Simulation summary

Task: estimate the PET-OMat-S (machine-learned potential) result for monoclinic NaAgGa2S4 (#12) (at p = 1 GPa).
Answer: volume 18.5 Å³ per atom

Q: What does MACE-MPA-0+D3(BJ) (machine-learned potential) give for tetragonal NaSbO3 (#127)?
A: The shear modulus (Hill average) is 99.08 GPa, the Young's modulus (Hill average) is 243.3 GPa, the elastic constant C11 is 232.3 GPa, the elastic constant C12 is 112.5 GPa, the elastic constant C13 is 72.82 GPa and the elastic constant C33 is 372.8 GPa.

Task: estimate the GGA-PBE result for monoclinic Mg3Al2N4 (#15).
Answer: mean electron effective mass 0.26 electron masses

Task: estimate the PET-OMat-S+D3(BJ) (machine-learned potential) result for hexagonal InTe (#194).
Answer: energy relative to the C2/m structure 10.41 meV/atom

Experimentally, Cu (Fm-3m) has a = 3.615 Å (polycrystal, electropolished, commercial-purity copper M1, X-ray diffraction).
Task: estimate the GGA-PBEsol result for cubic Cu (#225).
Answer: mean distance to the nearest neighbour 2.522 Å, lattice constant a 3.567 Å and mean distance from the Cu site to its 12 nearest neighbours 2.522 Å

As measured, ScCuO2 (R-3m) at ambient pressure has a volume of 12.75 Å³/atom (diffraction).
Q: What does r2SCAN meta-GGA give for delafossite ScCuO2 (#166) (at p = 3 GPa)?
A: The volume is 12.6 Å³ per atom.

Q: What does GGA-PBE give for cubic Tb3Fe2Cd (#227)?
A: The lattice constant a is 12.93 Å.

Task: estimate the GGA-PBE result for tetragonal NbW2 (#139) (biaxial ε∥ = +0.8%, (001) plane).
Answer: volume 16.9 Å³ per atom